Na2Mg2NiH6 (Pnma): theory against experiment

Volume. Measurements give 11.89 Å³/atom (293 K, diffraction). Calculations give 11.49 Å³/atom with r²SCAN.